Simulation summary

tetragonal Pt2SeCl2 [I-4m2, no. 119] by r2SCAN -> volume 23.1 Å³/atom
SrPtBi [P-6m2] by r2SCAN+rVV10 -> volume 27.5 Å³/atom
Ag2SiP2 [Ibam] by r2SCAN+rVV10 -> volume 18.7 Å³/atom
tetragonal Re2AlSi2 [I4/mmm, no. 139] by r2SCAN -> volume 13.3 Å³/atom
CuAu-ordered In0.5Ga0.5P by r2SCAN+rVV10 -> volume 22.7 Å³/atom
CsAsTeO6 [P312] by r2SCAN -> volume 16.7 Å³/atom
orthorhombic Cs2LiVO4 [Cmc21, no. 36] by r2SCAN -> volume 18.9 Å³/atom; vs experiment: volume = 19.02 Å³/atom (diffraction)
rhombohedral Tl2HfCl6 [R-3, no. 148] by r2SCAN+rVV10 -> volume 27.0 Å³/atom